DFT results

V4W (R-3m) was studied in GGA-PBEsol, where its elastic constant C33 equals 280.0 GPa, its elastic constant C44 equals 69.56 GPa, its Poisson's ratio (Hill average) equals 0.388, its longitudinal speed of sound in a polycrystal equals 5.515 km/s, its transverse speed of sound in a polycrystal equals 2.364 km/s and its elastic Debye temperature equals 334.1 K.
Ba2NaO4Sc (P4/mmm) was studied in LDA, where its mean electron effective mass equals 0.42 m_e.
Within optB86b-vdW, HgPb3SnTe5 (R3m) (remark: doubtful: it includes the strain energy of another functional's geometry) is found to have a formation energy of -0.28 eV/atom.
Within r²SCAN, Cd2Hg2MgSe5 (I-4m2) (-3.6% [110] uniaxial strain) is found to have an energy relative to the unstrained cell of 2.604 meV/atom and a uniaxial stress, positive in tension of -0.761 GPa.
Within rVV10, S2Se4Sn2Zr (C2/m) (remark: without LO-TO splitting) is found to have a highest zone-center phonon frequency of 280 cm-1.
S2Se2TaW (P3m1) (+3% biaxial strain in (0001), no Poisson relaxation) was studied in r2SCAN+D3(BJ), where its theoretical band gap equals 0.00 eV.
CrAs2 (chromium diarsenide) (P63/mmc) was studied in optB88-vdW+U (remark: without LO-TO splitting), where its highest zone-center phonon frequency equals 370 cm-1.
ordered Mg0.8Zn0.2O (R-3m) was studied in MACE-MPA-0 (machine-learned potential) (remark: without LO-TO splitting), where its highest zone-center phonon frequency equals 583 cm-1.
Within Hartree-Fock, CdSe (cadmium selenide) (R3m) is found to have a theoretical smallest direct gap of 7.614 eV. Measurements on CdSe (hexagonal, P63mc) find a band gap of 1.7 eV.
Ag2BeBr4 (I-42m) was studied in rSCAN, where its mean electron effective mass equals 0.31 m_e.
Within HSE06, Cd3SnTe4 (I-42m) is found to have a volume of 38.0 Å³/atom.
BCu3Mg (Amm2) was studied in HSE06, where its lowest optical phonon at the zone centre (negative if imaginary) equals 59.12 cm⁻¹.
Within PET-OMat-S (machine-learned potential), B2GaP2Sb (P3m1) is found to have a volume of 16.9 Å³/atom.
CaCN2 (calcium cyanamide) (P63/mmc) was studied in LDA, where its volume equals 13.7 Å³/atom. Experimentally, CaCN2 (R-3m) has a volume of 14.54 Å³/atom (diffraction).
Within GGA-PBEsol, CGeSc2 (R3m) is found to have a formation energy of -0.67 eV/atom.
CaF4Hg (P4/nmm) (superlattice, 2/2 stacking) was studied in GGA-PBEsol, where its formation energy equals -2.69 eV/atom.
AgAu2Zn (P4/mmm) was studied in HISS (remark: without LO-TO splitting), where its highest zone-center phonon frequency equals 169 cm-1.
Within GGA-PBEsol, ZrPd2Mg (Fm-3m) is found to have a density of states within about 0.2 eV of the Fermi level of 0.631 states/eV per atom.
GaMgRu (Pmmm) (under biaxial strain of +2.4% in the (100) plane) was studied in GGA-PBEsol (remark: without LO-TO splitting), where its highest zone-center phonon frequency equals 298 cm-1.
CsGeSe3 (P-1) was studied in GGA-PBEsol (remark: doubtful), where its mean electron effective mass equals 0.52 m_e.
Ba3Ga2O6 (I4/mmm) was studied in LDA, where its hole mass (harmonic mean over directions) equals 1.151 m_e.
Within HSE06, SrPdO3 (C2/m) (on the lattice of BaPdO3) is found to have a theoretical smallest direct gap of 3.374 eV.
Within r2SCAN50+SOC, VBiO5 (C2/c) (+1.5% biaxial strain in the (001) plane, other dimensions held) is found to have a theoretical band gap of 5.10 eV.
PtIn2 (Fm-3m) (-2.4% biaxial strain in the (111) plane) was studied in r2SCAN-L, where its density of states within about 0.2 eV of the Fermi level equals 0.386 states/eV per atom, its mean Fermi velocity equals 11.07 10⁵ m/s, its energy relative to the unstrained cell equals 12.03 meV/atom and its mean in-plane stress, positive in tension equals -3.135 GPa.